DFT results

DFT (LDA) run on Sc2ZnSe4 (Fd-3m) (remark: doubtful: it includes the strain energy of another functional's geometry) finished: formation energy = -1.43 eV per atom
LAK run on Mo3Fe3Al2C2 (P-4m2) finished: density of states within about 0.2 eV of the Fermi level = 0.585 states/eV per atom, spin polarisation near the Fermi level = -38.59 %, largest spin moment on one atom = 2.682 μB
hybrid DFT (HSE06) run on BrIRb2 (P4/mmm), constrained to the Cs2IBr lattice finished: computed band gap = 4.02 eV
SevenNet-0+D3(BJ) (machine-learned potential) run on CuO5Se2 (C2/c), (010)-plane biaxial strain: -0.75% (remark: not the ground state) finished: volume = 13.4 Å³ per atom; vs measured: unstrained CuO5Se2 (C2/c): volume = 13.97 Å³/atom (292 K, diffraction)
DFT (r2SCAN) run on MoO6W (Imma), +0.5% uniaxial strain parallel to [010] finished: lattice constant a = 7.490 Å, lattice constant b = 7.525 Å, lattice constant c = 8.016 Å, density = 5.525 g/cm³, mean distance to the nearest neighbour = 1.814 Å, shortest distance from Mo to its first shell of neighbours = 1.720 Å
DFT-PBE run on Ta3NbCo8 (R3m), +3% biaxial strain in the (0001) plane, other dimensions held finished: density of states within about 0.4 eV of the Fermi level = 1.597 states/eV per atom, spin polarisation near the Fermi level = -14.66 %, largest spin moment on one atom = 0.635 μB, mean in-plane stress, positive in tension = 14.25 GPa
DFT-PBEsol run on BiSbSc2Se4Te2, 2D form, in-plane strain: +1%, biaxial finished: mean distance to the nearest neighbour = 2.801 Å, height between the outermost atoms = 6.617 Å, shortest distance from Se to its first shell of neighbours = 2.632 Å, longest distance from Se to its first shell of neighbours = 3.048 Å
revPBE run on GeSSe, 2D form (remark: without LO-TO splitting) finished: highest zone-center phonon = 351 cm⁻¹
SevenNet-0 (machine-learned potential) run on GeSc2Te4 (Cmme) finished: bulk modulus = 40 GPa
DFT-PBE run on K4P2Zn (R-3m), (0001)-plane biaxial strain: +0.5% finished: energy relative to the unstrained cell = -0.011 meV/atom, mean in-plane stress, positive in tension = 0.192 GPa
PBE+D3(BJ) run on InF3 (P321) finished: computed smallest direct gap = 4.110 eV; vs measured: InF3 (R-3c): band gap = 8.2 eV
r2SCAN+rVV10 run on AlBNP (P3m1) finished: volume = 13.2 Å³ per atom
MACE-MPA-0 (machine-learned potential) run on CdO2Zn (Cm), (001) biaxial strain, ε∥ = -4.5%, ε⊥ = 0 finished: energy relative to the unstrained cell = 45.27 meV/atom, mean in-plane stress, positive in tension = -12.14 GPa
DFT-PBE run on CdZnIn4O8 (F-43m), -0.75% uniaxial strain along [001] finished: electron effective mass = 0.16 electron masses
DFT-PBEsol run on O4SiSn (P-421m) finished: computed smallest direct gap = 1.979 eV
DFT (r2SCAN) run on CGeSiSn (Pmm2) finished: volume = 18.0 Å³ per atom
GFN1-xTB (tight binding) run on GeN4Si2 (Pm), (001)-plane biaxial strain: +1.2% finished: hole mass (harmonic mean over directions) = 1.936 m_e, energy relative to the unstrained cell = 2.816 meV/atom, mean in-plane stress, positive in tension = 3.229 GPa
MACE-MPA-0 (machine-learned potential) run on CCoMnSe (Pmn21) (remark: without LO-TO splitting) finished: highest zone-center phonon = 458 cm⁻¹
PW91 run on BiGe2Nb2Sb (P4mm) finished: density of states within about 0.2 eV of the Fermi level = 0.282 states/eV per atom
PET-MAD-S 1.6 (machine-learned potential) run on GeNi2Si (P21/m), P = 4 GPa finished: volume = 12.3 Å³ per atom
PBE+U run on Eu2Ni12P6Si (P-6) finished: volume = 12.8 Å³ per atom
DFT-PBE run on Ag3Li3Sn2 (R3m), +0.5% uniaxial strain parallel to [1-100] finished: density of states within about 0.2 eV of the Fermi level = 0.260 states/eV per atom, energy relative to the unstrained cell = -0.121 meV/atom, uniaxial stress, positive in tension = -0.143 GPa
AM05 run on BaO3Pb (Imma), relaxed from Imma finished: computed band gap = 0.25 eV
DFT-PBE run on C2Ge2PbSi3 (Cmm2), -3% uniaxial deformation along [001], cell otherwise fixed finished: density of states within about 0.2 eV of the Fermi level = 0.307 states/eV per atom, energy relative to the unstrained cell = 6.006 meV/atom, uniaxial stress, positive in tension = -3.793 GPa
DFT-PBE run on NaLuS2 (R-3m), +3% uniaxial strain along [1-100] finished: volume = 22.4 Å³ per atom; vs measured: unstrained NaLuS2 (R-3m): volume = 21.69 Å³/atom (300 K, diffraction)
MS2 run on cubic Br3CdCs finished: volume = 34.1 Å³ per atom; vs measured: volume = 30.28 Å³/atom (diffraction)
DFT-PBEsol run on NbCoCu (Imma), -2.4% uniaxial strain along [001] finished: density of states within about 0.2 eV of the Fermi level = 1.288 states/eV per atom, spin polarisation near the Fermi level = 4.07 %, largest spin moment on one atom = 0.210 μB, energy relative to the unstrained cell = 4.253 meV/atom, uniaxial stress, positive in tension = -4.333 GPa
MACE-MPA-0 (machine-learned potential) run on CuNi4FeS8 (F-43m) (remark: without LO-TO splitting) finished: highest zone-center phonon = 375 cm⁻¹
DFT-PBEsol run on BaAl2SnO6 (R32) finished: formation energy = -2.44 eV per atom
DFT-PBEsol run on SSeSn (Cm) finished: formation energy = -0.38 eV per atom
PET-MAD-S 1.6 (machine-learned potential) run on BaH6Hf (C2/m) finished: formation energy = -0.30 eV per atom
DFT (r2SCAN) run on Al2LaO6Y (P-3m1) finished: lowest optical phonon at the zone centre (negative if imaginary) = 104.7 cm⁻¹